Calculated properties

With DFT (LDA), we obtain for the (1 0 1) surface of tetragonal Cu₂HgI₄ (5.6 Å film) a calculated smallest direct gap of 1.288 eV. In experiments on Cu2HgI4 (I-42m), the band gap is 1.96 eV (film, optical measurement). With DFT-r2SCAN, we obtain for the (0 0 1) surface of B1 LaAs (15.3 Å film) (remark: doubtful: the gap is so narrow that the bands may be crossed or inverted) a calculated smallest direct gap of 0.085 eV. With DFT-PBE, we obtain for the (1 0 1) surface of KInTe₂ in I4/mcm (11.4 Å film) a calculated smallest direct gap of 1.411 eV. Calculations on GeSi₃ in C2/m with DFT-r2SCAN yield a calculated smallest direct gap of 1.057 eV. With HSEsol, we obtain for the (101̄0) surface of Zn₃SSe₂ in P6₃mc (6.9 Å film) a calculated smallest direct gap of 2.861 eV. With HSEsol, we obtain for an atomically thin sheet of HfTiAs₂Br₂ in Pm (1 layer) a calculated smallest direct gap of 1.944 eV. With DFT (LDA), we obtain for the (11-20) surface of Ga5N2P2As in R3m (7.2 Å film) a calculated smallest direct gap of 0.995 eV. With HSE06@PBE, we obtain for the (1 1 0) surface of rock-salt SrTe in Fm3̄m (14.0 Å film) a calculated smallest direct gap of 2.355 eV. As measured, bulk SrTe (Fm-3m) has a smallest direct gap of 3.6 eV (optical spectroscopy). Calculations on an atomically thin sheet of LiGaCl₄ in C2/m (2 layers) with PBE+D3(BJ) yield a calculated smallest direct gap of 3.345 eV. Calculations on HfNF in Pmn2₁ with DFT-PBEsol yield a calculated smallest direct gap of 2.681 eV. With RPBE, we obtain for YAlO3 in R-3c a calculated smallest direct gap of 5.136 eV. Calculations on CsI3 in Pnma with MS2 yield a calculated smallest direct gap of 2.310 eV. Experimentally, it has a band gap of 1.79 eV (single crystal). With DFT (LDA), we obtain for YScO₃ in R3c a calculated smallest direct gap of 4.497 eV. Calculations on a (110)-oriented film of InAs (about 9 Å thick, with Sb for the outermost As) with HSEsol yield a calculated smallest direct gap of 1.262 eV. With PBE+D3, we obtain for the (001) surface of InGaAlN3 in P21 (14.7 Å film) a calculated smallest direct gap of 1.742 eV. Calculations on Li₂ClBr in P3m1 with MS2 yield a calculated smallest direct gap of 5.914 eV. Calculations on the (112̄0) surface of Zn₂SeTe in P3m1 (6.2 Å film) with PBE+D3 yield a calculated smallest direct gap of 2.183 eV. In the lab, bulk ZnSe0.5Te0.5 (alloy, F-43m) shows a band gap of 2.3 eV. Calculations on a (110)-oriented film of CuCl (about 9 Å thick, with F for the outermost Cl) with DFT-HSE06 yield a calculated smallest direct gap of 2.764 eV. With PBE0@PBE, we obtain for a (11-20) film of CsMgCl3 (about 7 Å thick (on the ordered crystal's own axes)) a calculated smallest direct gap of 6.745 eV. Calculations on an atomically thin sheet of molybdomenite (PbSeO₃) (2 layers) with PBE0@PBE yield a calculated smallest direct gap of 5.162 eV. Experimentally, bulk PbSeO3 (P21/m) has a band gap of 3.17 eV. Calculations on the (1 0 0) surface of In₄GaPAs₄ in I4̄m2 (8.4 Å film) with DFT (LDA) yield a calculated smallest direct gap of 0.780 eV. With DFT-PBE, we obtain for KSbO3 in R-3 a calculated smallest direct gap of 3.056 eV. With SCAN, we obtain for SrCaH4 in Pmn21 a calculated smallest direct gap of 4.238 eV. With DFT-PBE, we obtain for the (112̄0) surface of In₄GaP₅ in R3m (8.2 Å film) a calculated smallest direct gap of 1.399 eV. Measurements on bulk Ga0.2In0.8P (alloy, F-43m) find a band gap of 1.54 eV (single crystal, 300 K, direct, absorption). With DFT (LDA), we obtain for Cd₃STe₂ in I4̄m2 a calculated smallest direct gap of 0.263 eV. Calculations on InGa₅Te₆ in Cm with HSE06@PBE yield a calculated smallest direct gap of 1.481 eV. Calculations on an atomically thin sheet of MoSeTe in P6₃mc (3 layers) with HSE06@PBE yield a calculated smallest direct gap of 0.614 eV. Calculations on InGaAlAs₃ in P3m1 with DFT-HSE06 yield a calculated smallest direct gap of 0.742 eV. With DFT-PBEsol, we obtain for the (1 0 0) surface of SiO₂ in P2₁ (4.4 Å film) a calculated smallest direct gap of 5.549 eV. Measurements on bulk SiO2 (P42/mnm) find an optical gap of 8.75 eV (single crystal, 290 K, optical absorption threshold). With DFT-HSE06, we obtain for the (0001) surface of SnO₂ in P3₂21 (8.3 Å film) a calculated smallest direct gap of 3.471 eV. In experiments on SnO2 (P42/mnm), the band gap is 3.5 eV (n-type electrode). Calculations on the (112̄0) surface of In₂CS in R3m (7.7 Å film) with DFT-HSE06 yield a calculated smallest direct gap of 1.258 eV. Calculations on the (0 1 0) surface of gamma-AlH₃ (11.0 Å film) with HSE06@PBE yield a calculated smallest direct gap of 4.067 eV. In experiments on bulk AlH3 (R-3c), the optical gap is 3.72 eV (powder, UV-vis diffuse reflectance absorption edge).